DFT results

compound  symmetry  case  functional  calculated electronic band gap [eV]  measured
zinc-blende GaAs  F-43m  +1% uniaxial strain along [110]  RPBE  0.00  unstrained GaAs (F-43m): band gap = 1.4 eV (300 K)
GaAlSe3  C2/m, No. 12  -  PBE0@PBE  1.56  -
Co2NiSi6  C2/m, No. 12  chemically ordered, C2/m  r²SCAN  0.00  -
Cu2GaAlO4  P-3m1, No. 164  (10-10) biaxial strain, ε∥ = +3.6%, ε⊥ = 0  B3LYP  2.85  unstrained CuAl0.5Ga0.5O2 (alloy, R-3m): band gap = 2.84 eV (optical absorption)